First-principles data

Task: estimate the PBE+U result for Fe2Cu2O3 (I4_1/amd, No. 141).
Answer: computed band gap on the k-point mesh, which may exceed the true gap (0 if below 0.1 eV) 1.21 eV

Q: What does r²SCAN give for simple cubic antimony?
A: The volume per atom is 29.4 Å³ per atom.
In experiments on it, the volume is 31.55 Å³/atom (diffraction).

Q: What does GGA-PBEsol give for Lu2Si2O7 (P21/m)?
A: The εs is 10.0.

Task: estimate the GGA-PBEsol result for MoW (Cmme, No. 67) (+0.75% biaxial strain in the (001) plane).
Answer: volume per atom 15.6 Å³ per atom

Task: estimate the GGA-PBE result for Mg6SeTe5 (P3m1) (+1.8% shear strain between [1-100] and [0001]).
Answer: E_strained − E_unstrained 0.370 meV per atom and tangential stress 0.199 GPa

Q: What does GGA-PBE give for Ge3Sn (P-4m2) (-1.2% uniaxial strain along [110])?
A: The density of electronic states g(E) within roughly 0.2 eV on either side of the Fermi level is 0.063 states/eV per atom, the E_strained − E_unstrained is 0.843 meV per atom and the stress along the uniaxial loading direction (positive for tension) is -0.778 GPa.

Q: What does r²SCAN give for IrRuW2O8 (Cmm2, No. 35)?
A: The formation enthalpy is -1.64 eV atom⁻¹.

Q: What does GGA-PBE give for GeSi5C5Sn (R3, No. 146)?
A: The incompressibility is 158 GPa.

Task: estimate the r²SCAN+rVV10 result for CaSe2 (I4/mmm).
Answer: volume per atom 26.4 Å³ per atom

Task: estimate the LDA result for InGa3Se2S2 (P3m1).
Answer: electron band mass 0.12 m_0

Task: estimate the PET-OMat-S (machine-learned potential) result for Pd3NiGe2Si2 (Pm).
Answer: lowest q = 0 optical phonon frequency ν_opt (minus sign if imaginary) 91.61 cm^-1

Q: What does r²SCAN give for BaYPI2 (P-6m2, No. 187) (at 6 GPa)?
A: The computed lowest direct band-gap energy E_dir is 0.908 eV.